First-principles data

Compound  Symmetry  Case  Functional  Remark  Result  measured
ZnAg3Zr4Bi4  I4mm, tetragonal  -  PBEsol  without LO-TO splitting  highest zone-center phonon frequency 212 cm⁻¹  -
GaAl5N5As  R3, rhombohedral  -  PET-OMAD-S (machine-learned potential)  without LO-TO splitting  highest zone-center phonon frequency 691 cm⁻¹  -
InGaAl2Sb4  P-4m2  -  PBEsol  -  volume 30.4 Å³ per atom  -
Rh2ZnIn  P4/mmm, tetragonal  +2% biaxial strain in the (110) plane, other dimensions held  HSE06  -  density of states within about 0.2 eV of the Fermi level 0.279 states/eV per atom; mean Fermi velocity 7.349 10⁵ m/s; energy relative to the unstrained cell 14.56 meV/atom; mean in-plane stress, positive in tension 7.430 GPa  -
Hf4Cr  I4/m, tetragonal  at 6 GPa  r2SCAN  without LO-TO splitting  highest zone-center phonon frequency 239 cm⁻¹  -
EuIr3B2  P6/mmm, hexagonal  -  AM05+U  -  volume 13.4 Å³ per atom  -
Mn2CoGe  F-43m, cubic  -3% biaxial strain in the (001) plane  PBEsol  doubtful: the cell isn't fully relaxed  net magnetic moment 0.73 μB per atom  unstrained Mn2CoGe (F-43m): saturation moment per atom = 0.7475 μB (polycrystal, 5 K, SQUID)
Ag2SnCl6  R-3, rhombohedral  -  DSH  -  computed smallest direct gap 5.058 eV  -
CoSi2  I4/mcm  -  r2SCAN  -  lattice constant a 5.435 Å; lattice constant c 4.802 Å; density 5.389 g/cm³; mean distance to the nearest neighbour 2.373 Å; mean distance from Co to its 10 nearest neighbours 2.378 Å  CoSi2 (cubic, Fm-3m): density = 5 g/cm³
NbHfS4  P-6m2  -  rVV10  -  formation energy -1.30 eV per atom  -
In4As3Bi  Amm2, orthorhombic  -  PBEsol  -  formation energy -0.10 eV per atom  -
V2CuSi  P4/mmm, tetragonal  -  LDA  -  density of states within about 0.2 eV of the Fermi level 0.540 states/eV per atom  -
AuMgBi  P3m1, trigonal  -  PBEsol  -  elastic constant C13 46.42 GPa; elastic constant C33 44.34 GPa; elastic constant C44 7.08 GPa; Poisson's ratio (Hill average) 0.418; longitudinal speed of sound in a polycrystal 2.389 km/s; transverse speed of sound in a polycrystal 0.894 km/s  -
ordered Si0.5Ge0.5O2  P1, triclinic  at 6 GPa  WC  -  computed smallest direct gap 4.575 eV  -
W2IrPt  Cmmm, orthorhombic  -  rSCAN  -  density of states within about 0.2 eV of the Fermi level 0.557 states/eV per atom  -
AlB2N3  Cmc2_1, orthorhombic  at 8 GPa  optB88-vdW  -  volume 7.2 Å³ per atom  -
LiCuInGaTe4  I-4, tetragonal  -  HSE06  -  density 5.275 g/cm³; mean distance to the nearest neighbour 2.663 Å; lattice constant a 6.213 Å; lattice constant c 12.48 Å; mean distance from Cu to its 4 nearest neighbours 2.629 Å; mean distance from Li to its 4 nearest neighbours 2.707 Å  -
aluminum antimonide  P4_2/mnm, tetragonal  -1.5% uniaxial strain along [110], other dimensions held  PBEsol  -  computed smallest direct gap 0.794 eV  unstrained AlSb (phase not stated): smallest direct gap = 2.2 eV (77 K)
Ni6BiSb  Cmmm, orthorhombic  -  r2SCAN  -  volume 13.1 Å³ per atom  -
Ti3GaC  Cmcm, orthorhombic  -  HSE06  -  volume 13.9 Å³ per atom  -
MgY2Sc  P4/mmm  -  PET-MAD-S 1.6 (machine-learned potential)  without LO-TO splitting  highest zone-center phonon frequency 214 cm⁻¹  -
aluminium niobate  Cmmm, orthorhombic  -  PBEsol  -  hole mass (harmonic mean over directions) 1.647 m_e; shear modulus (Hill average) 118.5 GPa; Young's modulus (Hill average) 301.6 GPa; Poisson's ratio (Hill average) 0.273; longitudinal speed of sound in a polycrystal 8.771 km/s  -
CrWMo2Pt8  I4/mmm, tetragonal  -  r2SCAN  -  volume 15.1 Å³ per atom  -
LaTiPt2Zn  I-4m2, tetragonal  -  OFR2  doubtful: it includes the strain energy of another functional's geometry  formation energy -0.89 eV per atom  -
AgIn  P4/nmm, tetragonal  -  HSE06  -  computed band gap 0.00 eV  -
Sn2MnTe4  C2/m, monoclinic  -  r2SCAN  -  density of states within about 0.4 eV of the Fermi level 0.418 states/eV per atom; spin polarisation near the Fermi level 5.09 %; largest spin moment on one atom 4.309 μB  -
Mg2PdO4  Cmmm  -  SCAN+rVV10  -  hole mass (harmonic mean over directions) 1.893 m_e  -
BiSbTi4O11  Cm, monoclinic  -  HSE06  doubtful: the cell and its end members may not have kept one structure  energy of mixing from Bi2Ti4O11 and Sb2Ti4O11 in the C2/m structure -0.626 meV/atom  -
LiTiRhPb  F-43m, cubic  -  HSE06  -  computed smallest direct gap 1.967 eV  -
HgHf2Ti  P4/mmm, tetragonal  -  MACE-MPA-0 (machine-learned potential)  -  volume 20.6 Å³ per atom  -
ordered Mg0.5Zn0.5La  P4/mmm, tetragonal  -  vdW-DF2  -  elastic constant C13 28.82 GPa; elastic constant C33 49.83 GPa; elastic constant C44 29.32 GPa; Poisson's ratio (Hill average) 0.269; longitudinal speed of sound in a polycrystal 3.577 km/s; transverse speed of sound in a polycrystal 2.012 km/s  -
MgIrNi2C  P4/mmm  -  OFR2  -  density of states within about 0.2 eV of the Fermi level 0.562 states/eV per atom  -